Simulation summary

Within WC, CaZrGe2O7 [C2, No. 5] (remark: doubtful: it includes the strain energy of another functional's geometry) is found to have a formation energy from the elements of -2.51 eV atom⁻¹. Within HSE, the ordered Zr0.5Ti0.5Pd (110) surface [P4/mmm, No. 123] (13.0 Å film) is found to have a computed band-gap energy of 0.00 eV. Within GGA-PBEsol, Re substituting for W in WCrMn4 [F-43m] (1 in 4) is found to have an a-axis length of 6.494 Å, a mean distance between the dopant and its 16 nearest neighbours of 2.708 Å and a volume change per atom of -0.512 %. Within DFT-LDA, Cd2Sn2SeS2Te [P4mm] is found to have a density of electronic states g(E) within roughly 0.4 eV on either side of the Fermi level of 0.185 states/eV per atom. The (100) surface of Mg2Cd2ZnS5 [Imm2] (8.0 Å film) was studied in HSE12s+SOC, where its computed minimum direct band gap equals 3.325 eV. Within r²SCAN, arsenic incorporated on the germanium sublattice (AsGe) (next to 4 Ni, 4 Pd and 1 Ti) in TiPdNi2Ge2 [P4mm, No. 99] (1 in 8) is found to have an a-axis length of 3.670 Å, a c-axis length of 6.198 Å, a mean distance between the dopant and its 9 nearest neighbours of 2.571 Å and a volume change per atom of 0.257 %. Within TM, a neutral Li interstitial in MnO2 [Pnnm] (24-atom cell) is found to have a density of electronic states g(E) within roughly 0.4 eV on either side of the Fermi level of 0.183 states/eV per atom, a total magnetic moment per cell of 0.024 μB and a largest single-site spin moment (m_max) of 2.524 μB. Nitrogen incorporated on the oxygen sublattice (N_O) (next to 2 Nb and 1 V) in VNbO4 [P2/c, No. 13] (1 in 16) was studied in r²SCAN, where its computed HOMO-LUMO energy gap ΔEHL equals 0.478 eV. Manganese incorporated on the chromium sublattice (MnCr) in CrN [I4/mmm, No. 139] (1 in 16) was studied in PET-OMat-S+D3(BJ) (machine-learned potential), where its substitutional energy equals 0.22 eV. Within r²SCAN, Ba6PtAu2Zn [R3] is found to have an a-axis length of 8.168 Å and a c-axis length of 22.07 Å. Within GGA-PBEsol, a (010)-cut slab of ordered InP0.8Sb0.2 (about 11 Å thick ({110} on the underlying cubic axes), with N for the outermost P) is found to have a workfunction of 4.46 eV. Within HSE, the (11-20) surface of MnPbTeO6 [P312] (10.2 Å film) (remark: not the ground state) is found to have a surface energy of 1.02 J/m². MgAl2Se2S2 [C2, No. 5] was studied in r²SCAN, where its transverse wave speed cT in a polycrystalline solid equals 2.718 km/s and its Debye temperature ΘD from the average sound velocity equals 315.1 K. A neutral cobalt-on-aluminum antisite (CoAl) in CoAlSi [F-43m, No. 216] (24-atom cell) was studied in r²SCAN, where its density of electronic states g(E) within roughly 0.4 eV on either side of the Fermi level equals 0.562 states/eV per atom. Within r²SCAN, a neutral Rh vacancy (next to 2 Cr and 10 Rh) in CrRh7 [Fm-3m] (32-atom cell) is found to have a density of electronic states g(E) within roughly 0.4 eV on either side of the Fermi level of 1.123 states/eV per atom, a spin polarization around the Fermi energy of 14.31 %, a total magnetic moment per cell of 8.468 μB and a largest single-site spin moment (m_max) of 3.139 μB. Within r²SCAN, cadmium incorporated on the aluminum sublattice (CdAl) in Sc2RuAl3 [P63/mmc, No. 194] (16.7% Cd) (remark: doubtful: the average over energy may be far from the value at the Fermi level itself, and can even change the other way) is found to have a density of electronic states g(E) within roughly 0.4 eV on either side of the Fermi level of 0.599 states/eV per atom. Manganese incorporated on the aluminum sublattice (MnAl) in CsCl-type CoAl (1 in 16) was studied in PET-OMat-S (machine-learned potential), where its substitutional energy equals 1.09 eV. A neutral Ge-on-Nb antisite in NbGe2 [P6422] (27-atom cell, Ge-rich) was studied in r²SCAN, where its energy of formation equals 3.12 eV. Y5PtTe4 [I4/mmm, No. 139] was studied in PET-OMat-S (machine-learned potential) (remark: without LO-TO splitting), where its ω_max(Γ) equals 167 cm-1. Within r²SCAN, Mg4HgSeTe4 [Imm2] is found to have a hole effective mass (harmonic mean over directions) of 0.433 mₑ, a Hill-averaged shear modulus GH of 13.91 GPa, a Hill-averaged Young's modulus of 37.33 GPa, a Voigt-Reuss-Hill Poisson ratio ν_VRH of 0.342, a longitudinal sound speed in the polycrystalline material of 3.583 km/s and a transverse wave speed cT in a polycrystalline solid of 1.757 km/s. The (010) surface of AgTl2CrCl6 [C2/m] (6.9 Å film) was studied in GGA-PBEsol, where its computed band-gap energy equals 0.92 eV. Au substituting for Ni in NiAl2O4 [I41/amd] (1 in 4) was studied in PBEsol+DMFT, where its max. long-lived d moment (PM state) equals 1.941 μB and its max. d-shell μ_inst equals 1.960 μB. Within GGA-PBEsol, chlorine incorporated on the bromine sublattice (ClBr) (next to 3 Na and 3 Sn) in a sheet of NaSnBr3 (1 in 12) is found to have an electron affinity χ of 4.02 eV. the Ga2Al3PAs4 (11-20) surface [R3m, No. 160] (8.0 Å film) was studied in SCAN+rVV10, where its electron affinity χ equals 4.16 eV. Within WC, cadmium incorporated on the cobalt sublattice (CdCo) in Co2ZrSi2 [I4/mmm, No. 139] (25% Cd) is found to have a density of electronic states g(E) within roughly 0.4 eV on either side of the Fermi level of 0.616 states/eV per atom. Within GGA-PBEsol, a neutral zirconium-site vacancy (VZr) in ZrAuInSn [Pmmm, No. 47] (32-atom cell, from the pure elements) is found to have an energy of formation of 1.33 eV. Within rev-vdW-DF2, a two-dimensional crystal of CoCrS2Br2 [P21/m, No. 11] (1 layer) is found to have an electron affinity χ of 5.74 eV. Cadmium incorporated on the magnesium sublattice (CdMg) in pyrite-type MgO2 (1 in 16) was studied in GW (G₀W₀@r²SCAN), where its computed max. energy gap near EF equals 7.053 eV and its computed HOMO-LUMO energy gap ΔEHL equals 7.053 eV. In experiments on MgO2 (Pa-3), the optical gap is 4.41 eV (nanostructure, UV-Vis absorption). Sn4SbP2 [R-3m] was studied in HSE (remark: doubtful: it includes the strain energy of another functional's geometry), where its formation energy from the elements equals 0.06 eV atom⁻¹. Within TM, SrRh6As4 [P-6m2] is found to have a density of electronic states g(E) within roughly 0.4 eV on either side of the Fermi level of 0.481 states/eV per atom. La3Au3Al5Ga [Cm, No. 8] was studied in GGA-PBEsol, where its formation energy from the elements equals -0.61 eV atom⁻¹. V3P [Pm-3n] was studied in PBEsol+DMFT, where its max. long-lived d moment (PM state) equals 0.137 μB, its max. d-shell μ_inst equals 1.835 μB and its QP mass enhancement equals 1.237.